DFT results

monoclinic GeSiN2O (Cm), biaxially strained by +3% in the (001) plane; HSE; calculated smallest direct gap: 4.505 eV
orthorhombic V6BC3 (Amm2); r²SCAN; formation energy: -0.57 eV per atom
monoclinic PtMoTi2Si4 (Pm); GGA-PBEsol; density of states within about 0.2 eV of the Fermi level: 0.694 states/eV per atom
hexagonal GaLuO3 (P6_3/mmc); MACE-MPA-0+D3(BJ) (machine-learned potential); lowest optical phonon at the zone centre (negative if imaginary): 74.62 cm⁻¹
cubic MnGe (P2_13), at the lattice parameters of RuGe; GGA-PBEsol; magnetic moment: 1.02 μB per atom; vs experiment: unstrained MnGe (B20, P213): saturation moment per atom = 0.95 μB (in a saturating field, 5 K, approximate; field-induced technical saturation above about 13 T, helimagnet, magnetization curves)
trigonal Ru9Nb2Ta (P-3m1); GGA-PBEsol; volume: 14.3 Å³ per atom
Cs4BiNbBr12 (R-3m); GGA-PBE; calculated band gap: 0.48 eV
monoclinic Pt3TaS2Se6 (Pm); PBE+D3(BJ); shortest distance from Se to its first shell of neighbours: 2.476 Å; longest distance from Se to its first shell of neighbours: 3.115 Å
monoclinic SnSiN2O (Cc); r²SCAN (remark: doubtful); hole mass (harmonic mean over directions): 3.433 m_e
rhombohedral WO3 (R-3c), at the lattice parameters of TeO3; PBE0@PBE; calculated band gap: 3.66 eV; vs experiment: unstrained WO3 (monoclinic I (γ), P21/c): band gap = 2.71 eV (quasi-cubic-like crystals, nearly equal {002}, {200}, {020} facets)
trigonal ordered Ga0.5Al0.5N (P3m1); GW (G0W0 from LDA); calculated band gap: 4.36 eV
Cd3Hg2S2Te3 (Cm), -1.5% biaxial strain in the (001) plane; DFT-LDA; volume: 28.9 Å³ per atom
wurtzite InAs (P6_3mc), biaxially strained by -2% in the (0001) plane; PET-OMat-S+D3(BJ) (machine-learned potential); volume: 27.8 Å³ per atom; vs experiment: unstrained InAs (F-43m): volume = 27.79 Å³/atom (diffraction)
hexagonal CoLiO2 (P6_3mc); PBE+U; calculated smallest direct gap: 2.712 eV
monoclinic B4As3Sb (Cm), biaxially strained by -3% in the (001) plane, cell otherwise fixed; GGA-PBEsol; energy relative to the unstrained cell: 29.64 meV/atom; mean in-plane stress, positive in tension: -11.42 GPa
tetragonal FeZnO2 (P4/mmm); MACE-MPA-0 (machine-learned potential); elastic constant C44: 48.51 GPa; Poisson's ratio (Hill average): 0.395; longitudinal speed of sound in a polycrystal: 5.758 km/s; transverse speed of sound in a polycrystal: 2.399 km/s; elastic Debye temperature: 367.6 K